Compound & Symmetry & System & Functional & Remark & Result & experiment \\
\hline
hexagonal boron monophosphide & P$\bar{6}$m2 & - & rev-vdW-DF2 & - & volume 16.0 Å³/atom & BP (F-43m): volume 11.68 Å³/atom (diffraction) \\
tetragonal AlAg$_2$Ir$_2$As & P4mm & - & PBE & - & volume 17.4 Å³/atom & - \\
rhombohedral PbSrO$_2$ & R$\bar{3}$m & under 4 GPa pressure & PBEsol & - & elastic constant C33 176.4 GPa; elastic constant C44 69.47 GPa & - \\
trigonal GeSi$_2$ & P$\bar{3}$m1 & biaxially strained by +2.4% in the (0001) plane & PBEsol & - & strain normal to the (0001) plane -0.936 % & - \\
Nd$_{2}$NiO$_{4}$ (neodymium nickel oxide) & I4/mmm & under 9 GPa pressure & PBE & not the ground state & volume 12.1 Å³/atom & Nd2NiO4 (I4/mmm) at ambient pressure: volume 12.96 Å³/atom (diffraction) \\
Pd6GeSi2 & P-62m & +2% biaxial strain in the (0001) plane & r²SCAN+rVV10 & - & density of states within about 0.2 eV of the Fermi level 0.199 states/eV per atom & - \\
orthorhombic lutetium orthoniobate & Cmmm & - & SevenNet-l3i5 (machine-learned potential) & without LO-TO splitting & highest zone-center phonon 770 cm-1 & - \\
trigonal Bi$_2$LaLi$_3$ & P$\bar{3}$m1 & +2% (0001) biaxial strain, out-of-plane dimension fixed & r²SCAN0 & - & calculated smallest direct gap 1.917 eV & - \\
rhombohedral Ru$_3$Ta$_3$Nb$_2$ & R$\bar{3}$m & under 3 GPa pressure & PET-OMat-S (machine-learned potential) & - & volume 16.7 Å³/atom & - \\
trigonal WSSe & P$\bar{3}$m1 & biaxially strained by -2% in the (0001) plane & PBE+D3(BJ) & doubtful: the gap is so narrow that the bands may be inverted & electron effective mass 0.58 m_e & - \\
tetragonal perovskite barium titanium oxide & - & +1% uniaxial deformation along [001] & WC & doubtful & electron effective mass 0.64 m_e & BaTiO3 (P4mm): electron mass 6.5 m_e (n-type) \\
SrFeCO2 & P4/mmm & spins alternating (110) planes & PBE & - & calculated band gap 0.00 eV & - \\
orthorhombic Zn$_{11}$Cd & Pmm2 & biaxially strained by +1% in the (100) plane & PBE & - & lattice constant a 2.771 Å; lattice constant b 14.04 Å; lattice constant c 4.891 Å; density 7.256 g/cm³; mean distance to the nearest neighbour 2.758 Å; shortest distance from Cd to its first shell of neighbours 2.771 Å & - \\
trigonal cadmium silicon diphosphide & P3m1 & - & LDA & - & density of states within about 0.2 eV of the Fermi level 0.334 states/eV per atom; mean Fermi velocity 4.036 10⁵ m/s & - \\
orthorhombic PtEuLi$_4$ & Pmma & - & PBE+U & - & largest spin moment on one atom 6.780 μB & - \\
ScInN2 & P4/mmm & -1.5% uniaxial strain along [001] & WC & - & electron effective mass 0.12 m_e & - \\